formula, symmetry, system, functional, remark, theoretical band gap [eV], experiment
ordered Zr0.5Ti0.5O2, C2, -, PBEsol, -, 3.54, "Zr0.5Ti0.5O2 (alloy, Pbcn): band gap = 3.65 eV (diffuse reflectance at room temperature)"
AlB5N6, Amm2, at 2 GPa, PBE0@PBE, -, 5.39, -
La2NiZnS6, R-3, -, BLYP, -, 0.00, -
Hf3TiO8, Immm, -, HSE06, -, 4.30, -
SnGeO4, Cmmm, -, LDA, -, 1.21, -
ordered In0.2Ga0.8As, I-4m2, -, HSE06, -, 1.07, "In0.2Ga0.8As (alloy, F-43m): band gap = 1.13 eV (film, 300 K, direct; epitaxial single crystal on (100) GaAs, n = 1e17-1e18 cm-3, electroreflectance)"
MgY2Te4, P-6m2, (0001) plane strained biaxially by +2%, RPBE, -, 1.25, -
HgCd2SeTe2, I-4m2, -, LDA, -, 0.00, -
CaMgFeH6, F-43m, -0.75% biaxial strain in the (110) plane, LDA, -, 1.47, -
CaCu5-type LaCo5, P6/mmm, +2% biaxial strain in the (0001) plane, LDA, -, 0.00, -
ordered AlAs0.5Sb0.5, P-4m2, "under uniaxial strain of -3% in the [100] direction, other dimensions fixed", HSE06, -, 1.20, -
MnRu6Al, P4/mmm, at the lattice parameters of MnNi6Al, PBEsol, -, 0.00, -
ordered Mg0.5Zn0.5O, P3m1, uniaxially strained by +1.2% along [0001], GW (G0W0 from PBE), -, 3.38, "Mg0.5Zn0.5O (alloy, P63mc): band gap = 4.5 eV (film)"
cinnabar (mercury(II) sulfide), -, -, PBE+D3(BJ), doubtful, 1.08, "band gap = 2.0 eV (hexagonal, 300 K)"
CdTeMoO6, P-421m, -, HSE06@PBE, -, 4.67, band gap = 3.59 eV (tetragonal)
ordered Ga0.75Al0.25As, I-42m, uniaxially strained by +3% along [100], HSE06@PBE, -, 1.30, "Ga0.75Al0.25As (alloy, F-43m): band gap = 1.81 eV (film, 300 K, direct, reflectivity)"
Ge2Sc2S5, P-3m1, at the lattice parameters of Ge2Ga2S5, HSE06, -, 1.12, -
Sc2AlN3, Cm, -, PBE, -, 1.37, -
ordered ZnS0.5Te0.5, R3m, uniaxially strained by +2.25% along [0001], PBE, -, 0.20, unstrained ZnS0.5Te0.5 (alloy): band gap = 2.36 eV
CsCu2Br3, Cmcm, at the lattice parameters of CsCu2I3, HSE06, -, 2.97, "unstrained CsCu2Br3 (Cmcm): optical gap = 3.89 eV (powder, photoluminescence excitation peak at room temperature)"
BaPbSn2O6, Amm2, (001) plane strained biaxially by -1.6%, HSE06@PBE, -, 2.49, -
lutetium(III) fluoride (LuF3), P-3m1, pressure: 4 GPa, GW (G0W0 from PBE), doubtful, 7.18, -
cadmium dichloride (CdCl2), R-3m, -, GLLB-SC, -, 5.89, "band gap = 6.4 eV (single crystal, near-normal-incidence reflectance)"
MnC2O6, P2_1/c, -, LDA, -, 1.24, -
AlGa2P3, I-4m2, -, PBE0@PBE, -, 2.88, -
ScInO3, R3c, at 3 GPa, HSE06, -, 4.53, -
GaAlBN3, P3m1, pressure: 1.5 GPa, HSE06@PBE, -, 4.64, -
RhCoIr2, C2/m, -, PBE, not the ground state, 0.00, -
Al3B5As8, Cm, -, vdW-DF, -, 0.00, -
YScO3, P3m1, -, HSE06, -, 5.27, YScO3 (amorphous): band gap = 6.0 eV (film)
Au, Fm-3m, "+1.6% uniaxial strain along [001], other dimensions held", r2SCAN+D3(BJ), -, 0.00, "unstrained Au (Fm-3m): band gap = 0 eV (a metal, no gap)"
h-scandium(III) nitride, P6_3/mmc, initialized in the wurtzite phase, PBE, -, 0.46, ScN (Fm-3m): band gap = 0.9 eV